Calculated properties

[WC+SOC] Pd-In-Ti compound Pd₂InTi in P4/mmm, No. 123: density of states within about 0.2 eV of the Fermi level = 0.610 states/eV per atom, mean Fermi velocity = 3.319 10⁵ m/s
[HSE] Mg₂TiNbO₆ (magnesium titanium niobium oxide) in R3, No. 146 (remark: doubtful): computed band gap = 1.8 eV
[r²SCAN] Co₂Al₂PbSi (cobalt aluminum lead silicide) in Imma, No. 74: volume = 15 Å³ per atom
[HISS] CdHg₂ZnTe₄ (cadmium mercury zinc telluride) in Amm2, No. 38: hole mass (harmonic mean over directions) = 0.174 m_e
[r²SCAN] Y2NS in P63/mmc: resistivity from phonons at 300 K (in the basal plane) = 29.35 μΩ cm, resistivity from phonons at 300 K (along c) = 140.7 μΩ cm, electron-phonon coupling constant λ = 0.554, electrons' mean free path at 300 K = 4.684 nm
[r²SCAN] Zn₃CdO₂S₂ in C2, No. 5: shortest distance from Cd to its first shell of neighbours = 2.221 Å, longest distance from Cd to its first shell of neighbours = 2.509 Å
[GGA-PBEsol] Li₂CdGeSe₂Te₂ in Fmm2, No. 42, biaxially strained by +1% in the (010) plane: energy relative to the unstrained cell = 0.951 meV/atom, mean in-plane stress, positive in tension = 0.562 GPa
[PBEsol+U] La3TaO7 in C2221: computed smallest direct gap = 3.781 eV; vs expt.: La3TaO7 (orthorhombic weberite, Cmcm): band gap 4.6 eV
[sX-LDA] H (hydrogen) in P6₃/mmc, No. 194, at a pressure of 2 GPa: computed smallest direct gap = 8.250 eV; vs expt.: H2 (solid, P63/mmc): optical gap 10.9 eV (electronic excitation threshold at zero pressure)
[HSE] Cd3N2 in P-3m1: volume = 15 Å³ per atom
[PBEsol+DMFT] Cs2Fe4Se3S in Amm2: computed band gap = 0.0 eV
[MACE-MPA-0 (machine-learned potential)] orthorhombic barium disilicide: volume = 29 Å³ per atom; vs expt.: volume 29.03 Å³/atom (diffraction)
[r²SCAN] Pd-Ni-Sn compound PdNiSn₄ in P4/mmm, No. 123, using the PdAuSn₄ cell parameters: phonon-limited resistivity at 300 K = 20 μΩ cm
[DFT-LDA] HfVCN in P-6m2, No. 187 (remark: doubtful: the average over energy may be far from the value at the Fermi level itself, and can even change the other way): density of states within about 0.2 eV of the Fermi level = 0.169 states/eV per atom
[SevenNet-l3i5 (machine-learned potential)] Sr₂SiF₈ in C2/m, No. 12, +1% axial strain in the [001] direction: volume = 15 Å³ per atom
[GGA-PBEsol] CsCdP in P4/nmm: computed band gap = 0.4 eV
[GGA-PBEsol] Ti₂TaMoNb₂C₆ in C2, No. 5 (remark: doubtful: it relaxed to a cell whose proportions differ from the given one's by over 8%): computed band gap = 0.0 eV
[r²SCAN] Ag2NaAsSe4 in I-4: electron effective mass = 0.14 electron masses
[DFT-LDA] Y-Zr-Pt compound YZrPt in P4/nmm, No. 129: formation energy = -0.8 eV per atom
[GGA-PBEsol] Lu₂In₂GaN₅ (lutetium indium gallium nitride) in R-3m, No. 166: electron effective mass = 0.14 electron masses
[OFR2] A15 niobium-germanium, -1.5% axial strain in the [001] direction: density of states within about 0.2 eV of the Fermi level = 1.312 states/eV per atom, energy relative to the unstrained cell = 0.661 meV/atom, uniaxial stress, positive in tension = -3.159 GPa
[r²SCAN] NaCO₃ in R-3c, No. 167 (remark: without LO-TO splitting): highest zone-center phonon = 1447 cm⁻¹
[GGA-PBEsol] SrAg₂S₂ (strontium silver sulfide) in P-3m1, No. 164 (remark: doubtful): static dielectric constant = 15
[GGA-PBEsol] ZnTe (zinc telluride) in F-43m, No. 216, uniaxial [110] strain of +2.4%, laterally clamped: computed band gap = 1.1 eV; vs expt.: unstrained ZnTe (F-43m): band gap 2.26 eV (bulk)